Formula  Symmetry  Method  Remark  Enthalpy of formation [eV per atom]  measured
MgHfO₃  No. 161  DFT (LDA)  -  -3.57  -
Sr2Si3Al5  P-4m2  r2SCAN+rVV10  -  -0.21  -
Ti5Mo  P4/mmm  hybrid DFT (HSE06)  -  0.09  -
CsPbI₃  No. 63  LAK  doubtful: it includes the strain energy of another functional's geometry  -1.39  CsPbI3 (Pnma): formation enthalpy -538.9 kJ/mol (solution calorimetry in DMSO)
Fe₃Zn  No. 187  MACE-MPA-0 (machine-learned potential)  -  0.10  -
BiSbS₂O₆F₂  No. 6  DFT (LDA)  -  -1.56  -
VTeCl  No. 12  DFT (LDA)  doubtful: it includes the strain energy of another functional's geometry  -0.80  -
1T-MnO₂  -  r2SCAN+rVV10  -  -2.00  MnO2 (phase not stated): formation enthalpy -520.1 kJ/mol (298 K)
AlB4P4Sb  I-4  DFT (LDA)  doubtful: it includes the strain energy of another functional's geometry  -0.20  -
Ba3SrHf2Se6S2  C2  MACE-MPA-0 (machine-learned potential)  -  -1.76  -
AuMg₂GaO₄  No. 121  optPBE-vdW  -  -1.97  -
Cs₃Li₃Sb₂  No. 166  SCAN+rVV10  -  -0.58  -
MnW₃B₈  No. 69  DFT-PBEsol  not the ground state  -0.18  -
Sr₂AlNbO₆  No. 225  DFT (LDA)  doubtful: it includes the strain energy of another functional's geometry  -3.42  -
SrCa₃Rh  No. 221  PET-OMAD-S (machine-learned potential)  -  -0.18  -
Ti₃Sn  No. 223  PET-OMat-S (machine-learned potential)  -  -0.30  -
Al₂AsSbO₈  No. 65  DFT (r2SCAN)  -  -2.23  -
ZnSe  I4/m  r2SCAN+D3(BJ)-ATM  doubtful: it includes the strain energy of another functional's geometry  -0.68  ZnSe (F-43m): formation enthalpy -163 kJ/mol, or -0.8447 eV/atom (298 K)
LiHSe  Amm2  RPA@r2SCAN  doubtful: it includes the strain energy of another functional's geometry  -0.63  -
NaAu₃ZrSe₄  No. 215  DFT (r2SCAN)  -  -0.69  -
AuGaSe2  P42/m  hybrid DFT (HSE06)  -  -0.50  -
Zn₂SnSiAs₄  No. 121  DFT (r2SCAN)  -  -0.26  -
ZnTiO₃  No. 36  SevenNet-0+D3(BJ) (machine-learned potential)  -  -2.40  ZnTiO3 (R-3): formation enthalpy -309.1 kcal/mol (298 K)
Sc₂Cu₂GeSn  No. 156  DFT (r2SCAN)  -  -0.64  -
TiWCN  No. 31  DFT (r2SCAN)  -  -0.73  -
In₄Al₂As₃Bi₃  No. 156  DFT-PBEsol  -  -0.01  -
Cd₅S₃Te₂  No. 119  revTPSS  doubtful: it includes the strain energy of another functional's geometry  -0.46  -
Sc₃Ni₂Zn  No. 123  DFT (r2SCAN)  -  -0.46  -
RbInGeBr6  P312  DFT (r2SCAN)  -  -1.21  -
Ti₈Zn₃Pt  No. 12  DFT-PBEsol  -  -0.31  -
GaPSiSe  No. 156  PBEsol+D3(BJ)  -  -0.27  -
Y₃Ni₂Au  No. 123  DFT (r2SCAN)  -  -0.52  -